| Crystal | Symmetry | System | Functional | Remark | Result | measured |
|---|---|---|---|---|---|---|
| SrCa4O5 | C2/m | (31-2) surface | the study of adsorption in HSE06 (starting from r2SCAN's structures) | - | F adsorption energy (HSE06) 0.96 eV | - |
| BiBr6Rb3 | Pnma | - | HSE | - | computed direct gap E_g^dir 4.02 eV; computed band gap including spin-orbit coupling 3.07 eV | - |
| Dy3Se2Sn | Immm | - | r2SCAN+rVV10 | 94% if the elements aren't told apart | percentage of total facet area from the dominant form in the equilibrium morphology 62 % | - |
| AuTcZr2 | P4/mmm | - | r²SCAN | - | compression modulus 160 GPa | - |
| Ge5Pt2 | C2/c | N interstitial defect (N(i)) | r²SCAN | - | effective volume of one added nitrogen atom 14.1 Å3; net spin moment change of the simulation cell after inserting one nitrogen atom 0.00 μ_B | - |
| KO9Si2V3 | P63/mmc | - | r2SCAN+U | - | O vacancy formation energy E_vac at the surface 5.00 eV | - |
| TaNbO4 | C2/c | - | HSE | - | formation energy from the elements -2.70 eV atom⁻¹ | - |
| CuMgNaTe2 | P3m1 | - | r2SCAN+rVV10 | - | mass density 4.54 g/cm³; signed distance to the hull of all other phases (positive above) 28 meV atom⁻¹; cohesive energy (E_coh) 3.16 eV atom⁻¹ | - |
| AlCo2Si2(11-20) | P-3m1 | - | RPBE | - | RPBE ΔE_ads(*H) -0.39 eV; E_ads of CO (RPBE) -1.62 eV; RPBE adsorption energy difference ΔE_H − ΔE_CO 1.24 eV | - |
| CrHf7O16 | P1 | - | MS2 | the magnetic order is undecided | maximum atomic magnetic moment μ_max 1.65 μ_B; saturation magnetization 0.09 T; energy of the lowest non-ferromagnetic order relative to the ferromagnetic state 1 meV per magnetic atom | - |
| Cd3S2Te(101) | Cc | - | r2SCAN+rVV10 | - | surface energy γ 0.48 J m⁻² | - |
| Ag16Se8Sn7TaTe16 | Pm | - | r2SCAN+rVV10 | the magnetic order is undecided | maximum atomic magnetic moment μ_max 0.21 μ_B; saturation magnetization 0.00 T; absolute spin polarisation at the Fermi level 0.00 %; energy of the lowest non-ferromagnetic order relative to the ferromagnetic state -3 meV per magnetic atom | - |
| Li3BS3 | Pnma | - | r2SCAN+rVV10 | - | elastic shear modulus 13 GPa; modulus of elasticity 34 GPa | - |
| N2WY | P-1 | - | r2SCANh | - | formation energy from the elements -1.04 eV atom⁻¹ | - |
| KSrVO4 | P212121 | - | r²SCAN | - | mass density 3.72 g/cm³; signed distance to the hull of all other phases (positive above) -44 meV atom⁻¹; cohesive energy (E_coh) 5.55 eV atom⁻¹ | - |
| hexagonal F6MnRb2 | - | - | r2SCAN+U | the magnetic order is undecided | maximum atomic magnetic moment μ_max 2.50 μ_B; saturation magnetization 0.24 T; energy of the lowest non-ferromagnetic order relative to the ferromagnetic state 0.0 meV per magnetic atom | - |
| AgAl5Se8 | F-43m | - | r²SCAN | - | magnetic moment 0.00 μ_B/atom | - |
| CClLa2 | R-3m | - | r²SCAN | - | atomic volume 23.7 Å^3/atom | volume = 23.54 Å³/atom (diffraction) |
| MgO48V16Zn15 | P1 | - | r2SCAN+U | - | atomic volume 10.8 Å^3/atom | - |
| Fe2GaNi5(113) | P4/mmm | - | r²SCAN | - | surface energy γ 2.20 J m⁻² | - |
| Al3CuEr3Ga2 | P-62m | - | r²SCAN | - | mass density 7.59 g/cm³; signed distance to the hull of all other phases (positive above) -50 meV atom⁻¹; N(E_F) 0.46 per eV per atom | - |
| Er5As4Se | Immm | - | r2SCAN+rVV10 | - | mass density 8.67 g/cm³; signed distance to the hull of all other phases (positive above) 3 meV atom⁻¹; N(E_F) 0.17 per eV per atom | - |
| Mg4NaPd5(001) | P4/mmm | - | r²SCAN | - | WF 2.07 eV | - |
| BaO12Sr3Ti4 | Im-3m | - | r2SCAN+rVV10 | - | atomic volume 12.1 Å^3/atom | - |
| Co2PtTe6 | P-31m | (0001) surface, no spin | GGA-PBEsol | - | surface energy γ 0.25 J m⁻² | - |
| InO4Ru | P21/c | - | r2SCAN (on a learned potential's structures, which DFT didn't relax again where its forces were small, with any size correction from that potential's own relaxations) | here with no correction for the supercell's size | oxygen vacancy migration energy for three-dimensional diffusion 1.75 eV | - |
| monoclinic InNbO4 | - | - | r2SCAN+rVV10 | - | vertical energy gap from the conduction band edge to the next band up 0.48 eV; smallest energy separation to the next band among states near the valence band maximum 0.02 eV; lowest hole effective mass in any crystal direction 2.07 m_e; hole effective mass in the heaviest direction 3.05 m_e; magnitude of the exchange splitting of the valence band edge 0.00 eV; separation ΔE between the top valence band and the next lower band at the hole band edge 0.25 eV | - |
| Ce6O12Pu | R-3 | - | r²SCAN | - | magnetic moment 0.42 μ_B/atom | - |
| cubic CaO3Zr | Pm-3m | - | DD-r2SCANH with spin-orbit coupling | - | DD-r²SCANH direct–fundamental gap difference E_g,dir − E_g 0.40 eV | - |
| Ag4Al2Y(100) | I4/mmm | - | r²SCAN | - | surface energy γ 1.23 J m⁻² | - |
| Mn2O8V3 | C2/m | - | r²SCAN | - | atomic volume 10.7 Å^3/atom | - |
| Y4Ni2C5 | Pmm2 | - | r²SCAN | - | atomic volume 14.2 Å^3/atom | - |